β-brass (CuZn) in Pm-3m by LAK => lattice constant a 2.978 Å [experimental value: a = 2.958 Å]
Be4Si2O7(OH)2 in Cmc21 by vdW-DF2 => lattice constant a 8.841 Å, lattice constant b 15.506 Å, lattice constant c 4.652 Å [experimental value: a = 8.713, b = 15.268, c = 4.568 Å (diffraction, on the paper's own axes)]
lithium azide in C2/m by PBE0 => calculated least direct gap 6.36 eV
cubic barium fluoride, r2SCAN-D4 optimized structure by r²SCAN (remark: of the electrons alone, at long wavelengths) => refractive index 1.51, birefringence 0.000 [experimental value: refractive index 1.4744 (cubic, single crystal, at 589 nm, 298 K)]
alpha-alane (aluminum hydride) by LDA => lattice constant a 4.295 Å, lattice constant c 11.687 Å [experimental value: a = 4.449, c = 11.804 Å (α)]
copper zinc silicon sulfide in Pmn2_1 by HSE06+D3 => calculated band gap 2.82 eV [experimental value: band gap 3.04 eV (orthorhombic, wurtzite-derived)]
FeTe2O5Br in P21/c by r2SCAN0 => calculated band gap 4.05 eV
α-spodumene (LiAlSi2O6) by revPBE+D3 => volume 9.8 Å³/atom [experimental value: volume 9.76 Å³/atom (298 K, diffraction)]